## TaMoN (space group P4/nmm), (100) face, film thickness 4.6 Å
PBEsol results
electronic DOS in a window of about ±0.2 eV centered on the Fermi energy: 0.710 states/eV per atom

## PtS2, 2D slab
revTPSS results
ionization energy: 6.38 eV

## rock-salt MgO
rigid-ion Morse (force field) results
v_L (polycrystal): 9.292 km/s
isotropic aggregate V_S: 5.363 km/s
Debye temperature (elastic): 836.1 K
experiment: longitudinal speed of sound 9.709 km/s (rock salt, 293 K, Hill average of single-crystal constants, resonance), transverse speed of sound 5.964 km/s (periclase, polycrystal, 307.6 K), Debye temperature 950 K (cubic, single crystal)

## zinc-blende AlAs
PBE results
average volume per atom: 23.5 A^3/atom
experiment: volume 22.67 Å³/atom (diffraction)

## TaNbCo4 (space group P-3m1)
MACE-MPA-0 (machine-learned potential) results
bulk modulus B_0: 215 GPa

## YScO3 (space group P21/m), (010) surface, 5.6 Å film
PET-OMat-S (machine-learned potential) results
surface energy γ: 1.09 J/m²

## NbWSi4 (space group Cmmm)
SevenNet-0 (machine-learned potential) results
average volume per atom: 14.4 A^3/atom

## ordered Ge1.5Si1.5N4 (space group R3)
PBEsol results
a-axis lattice constant: 9.409 Å
lattice constant c: 5.778 Å

## ZrTi2N3 (space group I4/mmm)
PBEsol results
electronic DOS in a window of about ±0.2 eV centered on the Fermi energy: 0.381 states/eV per atom

## ordered SrHf0.5Ti0.5O3 (space group I4/m)
MS2 results
remark: doubtful
CBM effective mass: 0.78 mₑ

## B2 SiRu
revPBE results
calculated energy band gap: 0.00 eV
experiment: SiRu (P213): band gap 0.26 eV (electrical transport)

## ordered Cd0.5Zn0.5Se (space group R3m), gold incorporated on the cadmium sublattice (Au(Cd)), 1-in-7 replacement
r2SCAN results
remark: doubtful: it includes the strain energy of another functional's geometry
substitution energy E_sub: 2.30 eV